Cs2AgInF6 (Fm-3m, no. 225), constrained to the Cs2NaInF6 lattice; MACE-MPA-0 (machine-learned potential); shear modulus (Hill average) 15.58 GPa; Young's modulus (Hill average) 42.73 GPa; elastic constant C11 78.60 GPa; elastic constant C12 43.58 GPa; elastic constant C44 14.41 GPa; Poisson's ratio (Hill average) 0.371
ordered In0.4Al0.6As (R3m, no. 160), +3% equibiaxial strain in (0001), other strain components zero; PET-OMAD-S+D3(BJ) (machine-learned potential); energy relative to the unstrained cell 20.08 meV/atom; mean in-plane stress, positive in tension 4.144 GPa
K2NaCl3 (P-3m1, no. 164), +1.5% equibiaxial strain in (0001), other strain components zero; DFT-PBEsol; static permittivity 6.2
Mg2Cu (P6222, no. 180), uniaxially strained by -1% along [1-100]; PET-MAD-S 1.6 (machine-learned potential); energy relative to the unstrained cell 0.494 meV/atom; uniaxial stress, positive in tension -0.890 GPa
YInAlN3 (Imm2, no. 44); DFT-PBEsol; hole mass (harmonic mean over directions) 0.401 m_e
Co2Si (P63/mmc, no. 194), at 3 GPa; PET-OMat-S (machine-learned potential); volume 10.6 Å³/atom; vs experimental value: Co2Si (Pnma) at ambient pressure: volume 10.89 Å³/atom (diffraction)
Sr2AuCrO4 (P4/mmm); PET-OMat-S (machine-learned potential) (remark: not the ground state); lowest optical phonon at the zone centre (negative if imaginary) -30.49 cm⁻¹
GaSe, nanosheet, uniaxially strained in-plane by +1.5%, normal to a shortest lattice vector; r2SCAN+D3(BJ)-ATM; electron affinity 3.62 eV
YGaAl2N4 (Pmm2, no. 25); DFT (LDA) (remark: doubtful: the gap is so narrow that the bands may be crossed or inverted); computed band gap 0.06 eV
ordered Hf0.5Zr0.5F4 (C222, no. 21); DFT (LDA) (remark: doubtful); hole mass (harmonic mean over directions) 2.592 m_e
WHf3O8 (Cmmm), on the lattice of WTi3O8; DFT-PBE; computed band gap 0.00 eV
TiNb (Cmmm, no. 65), (010) biaxial strain, ε = +3%; DFT-PBE; volume 17.9 Å³/atom
InS, nanosheet; PBE0@PBE; computed smallest direct gap 3.919 eV
matlockite-type YOCl; GW (G0W0 from PBE); computed band gap 6.83 eV
TiSnPt2S8 (C2/m), +2.4% biaxial strain in the (001) plane; DFT-PBE; lattice constant a 12.15 Å; lattice constant b 7.384 Å; lattice constant c 7.236 Å; density 5.028 g/cm³; mean distance to the nearest neighbour 2.438 Å; shortest distance from Pt to its first shell of neighbours 2.410 Å
PTaO4 (Cmcm, no. 63); r2SCAN+D3(BJ)-ATM (remark: without LO-TO splitting); top optical phonon 1082 cm-1
MgZn7O8 (Pm), -1.6% uniaxial strain along [010]; DFT-PBE; longest distance from Mg to its first shell of neighbours 1.993 Å; mean transverse strain 0.548 %
γ-Si3N4 (Fd-3m, no. 227); PBE0@PBE; computed smallest direct gap 5.378 eV; vs experimental value: band gap 5.05 eV (γ, spinel)
BaCrO2 (P4/mmm); DFT-PBE; largest spin moment on one atom 3.019 μB
Ga3AlAs2Bi2 (Cm); DFT-PBEsol; mean distance from the Bi site to its 4 nearest neighbours 2.710 Å
sidorenkite (Na3MnCPO7), uniaxially strained by +0.8% along [010]; DFT-PBEsol; volume 12.0 Å³/atom; vs experimental value: unstrained Na3MnCPO7 (P21/m): volume 12.01 Å³/atom (300 K, diffraction)
Cu2MnGaSe4 (I-4, no. 82); DFT-PBEsol; density of states within about 0.2 eV of the Fermi level 0.315 states/eV per atom; spin polarisation near the Fermi level 99.90 %; largest spin moment on one atom 3.816 μB
HfMoN2 (P-6, no. 174); DFT-PBEsol; energy of formation -1.24 eV/atom
PbO, sheet; DFT-PBEsol; ionization energy 4.67 eV
HfCoNiSi2 (F222), F222 order; PET-OMat-S (machine-learned potential); shear modulus (Hill average) 78.39 GPa; Young's modulus (Hill average) 205.2 GPa; highest zone-centre vibration of the computed cell 504.4 cm⁻¹; energy relative to the I-4m2 order -3.541 meV/atom
W2PtNi (Pmmm, no. 47), (001) biaxial strain, ε = +1%; DFT-PBE; volume 14.8 Å³/atom
Zr2HfSiO8 (Cmm2, no. 35); PBE0; computed smallest direct gap 4.908 eV
Al2B3N4P (Cm, no. 8); HSE06@PBE; computed smallest direct gap 1.953 eV
Mn3AlC (Pm-3m, no. 221), at 2.5 GPa; SevenNet-l3i5 (machine-learned potential); volume 10.9 Å³/atom
MoCrC2 (P63/mmc, no. 194), (0001) biaxial strain, ε = -2%; DFT-PBEsol (remark: doubtful: the average over energy may be far from the value at the Fermi level itself, and can even change the other way); density of states within about 0.2 eV of the Fermi level 0.307 states/eV per atom
SrRuO3 (Cmcm, no. 63); DFT-PBE (remark: doubtful); density of states within about 0.2 eV of the Fermi level 0.527 states/eV per atom
Hf2NiCu (Amm2, no. 38), (001) biaxial strain, ε = -1%; DFT-PBE; volume 16.6 Å³/atom